Simulation summary

Q: What does PBEsol give for ScSnTe in P4/nmm (under an applied pressure of 1 GPa)?
A: The lowest optical phonon at the zone centre (negative if imaginary) is 43.32 cm⁻¹.

Q: What does PET-OMat-S (machine-learned potential) give for BaAuSi in P-6m2?
A: The formation energy is -0.59 eV/atom.

Task: estimate the MACE-MPA-0 (machine-learned potential) result for Sr3BeN2O in P4/mmm.
Answer: formation energy -1.43 eV/atom

Q: What does r2SCAN give for Cd3HgSb4As4 in R3m (ε_biax = +4.5% in the (0001) plane)?
A: The volume is 27.3 Å³/atom.

Task: estimate the PBEsol result for BeCd2Zn2Te5 in Imm2 (remark: without LO-TO splitting).
Answer: highest zone-center phonon frequency 437 cm-1

Q: What does PET-MAD-S 1.6+D3(BJ) (machine-learned potential) give for ordered Sc0.5In0.5N in I41/amd (remark: without LO-TO splitting)?
A: The highest zone-center phonon frequency is 516 cm-1.

Q: What does LDA give for AlBiSe in P21/m (uniaxially strained by +2.4% along [010])?
A: The volume is 28.6 Å³/atom.

Q: What does r2SCAN give for Cs2KInBrCl3 in Pm?
A: The formation energy is -1.86 eV/atom.

Q: What does LAK give for WAl2 in Cmcm (remark: doubtful: it includes the strain energy of another functional's geometry)?
A: The formation energy is -0.14 eV/atom.

Task: estimate the r2SCAN result for AuCa in Cmcm.
Answer: density 6.995 g/cm³, mean distance to the nearest neighbour 2.884 Å, lattice constant a 5.630 Å, lattice constant b 8.103 Å, lattice constant c 4.934 Å and mean distance from the Ca site to its 5 nearest neighbours 3.020 Å

Task: estimate the r2SCAN result for HgGa4As4Se in R3m.
Answer: mean electron effective mass 0.04 m_e

Q: What does HSE06 give for Ta2Zr3 in Fmmm?
A: The formation energy is 0.16 eV/atom.

Q: What does PET-OMat-S+D3(BJ) (machine-learned potential) give for ScInY2N4 in C2/m?
A: The volume is 13.2 Å³/atom.

Q: What does r2SCAN give for Co2MnSb in Fm-3m (lattice fixed to that of Co2MnGa)?
A: The density of states within about 0.2 eV of the Fermi level is 0.161 states/eV per atom, the mean Fermi velocity is 9.482 10⁵ m/s, the spin polarisation near the Fermi level is 100 % and the largest spin moment on one atom is 3.497 μB.

Q: What does LDA give for CsLi2Bi in Pmmn?
A: The mean electron effective mass is 0.12 m_e.

Q: What does r2SCAN give for LiMgPtBi in F-43m (remark: without LO-TO splitting)?
A: The highest zone-center phonon frequency is 290 cm-1.

Q: What does SevenNet-l3i5+D3(BJ) (machine-learned potential) give for Ca4MgS5 in Immm?
A: The volume is 21.4 Å³/atom.

Task: estimate the r2SCAN result for MgAl2SnO6 in R3 (+0.5% biaxial strain in the (0001) plane).
Answer: volume 9.8 Å³/atom

Q: What does LAK give for RbCdYBr3Cl3 in P1?
A: The mean electron effective mass is 0.62 m_e.

Q: What does r2SCAN give for BaYAu2 in P4/mmm (lattice fixed to that of BaCaAu2)?
A: The mean distance to the nearest neighbour is 3.135 Å and the mean distance from the Y site to its 8 nearest neighbours is 3.082 Å.

Q: What does optB86b-vdW give for Ca2NbO3 in C2/m (remark: doubtful: a missing or small moment may come from starting with too little spin, or none)?
A: The calculated band gap is 0.00 eV.

Q: What does r2SCAN+rVV10 give for Zn2PbSiSbP3 in P1?
A: The volume is 23.0 Å³/atom.

Task: estimate the optB86b-vdW result for lithium orthoarsenate (Li3AsO4) in I-42m.
Answer: calculated smallest direct gap 4.440 eV

Task: estimate the PET-OMat-S (machine-learned potential) result for rhombohedral BaBiO3 in R-3 (+0.8% uniaxial strain along [0001]) (remark: without LO-TO splitting).
Answer: highest zone-center phonon frequency 459 cm-1
Experiment gives unstrained BaBiO3 (breathing-distorted perovskite, C2/m) a highest zone-centre phonon of 565 cm⁻¹ (Raman scattering).